PBE0 run on MgZnO2 [R-3m, #166] finished: computed min. direct gap = 4.838 eV; vs experiment: MgZnO2 (alloy, P63mc): band gap 4.5 eV (film)
PET-MAD-S 1.6 (machine-learned potential) run on Li6SiWTe8 [P-42m, #111], -1.6% isotropic strain within the (001) plane finished: atomic volume = 34.9 Å³/atom
DFT (LDA) run on ZrTiSi4 [C2/m, #12] finished: cell parameter a = 13.90 angstrom, b-axis lattice constant = 3.580 angstrom, length of lattice vector c = 7.171 angstrom, D_calc = 4.678 g/cm3, mean nearest-neighbour distance = 2.494 angstrom, interaxial angle β in the conventional cell = 90.09 °
DFT (PBEsol) run on ScAgTi2O6 [I-42m] (remark: doubtful: it includes the strain energy of another functional's geometry) finished: ΔHf = -2.62 eV atom⁻¹
DFT (PBE) run on TiVO4 [I41md, #109] finished: magnetic moment per atom = 0.17 μB/atom
DFT (PBE) run on WRe [Cmmm, #65], -2% isotropic strain within the (100) plane (remark: doubtful: differences from other cells or methods may come from unequal k-meshes, smearings or other settings; without LO-TO splitting) finished: highest Γ-point phonon frequency = 213 cm^-1
PET-OMat-S (machine-learned potential) run on Cd2SnSe2Te [P3m1, #156] finished: ΔHf = -0.40 eV atom⁻¹
EAM (force field) run on CoAg2Al5 [P-3m1] (remark: doubtful: it relaxed to a cell whose proportions differ from the given one's by over 8%) finished: elastic stiffness coefficient c44 = 24.28 GPa, VRH Poisson's ratio = 0.353, polycrystalline longitudinal elastic wave velocity vl = 5.183 km/s, aggregate shear-wave velocity VS = 2.469 km/s, θD^el = 327.6 K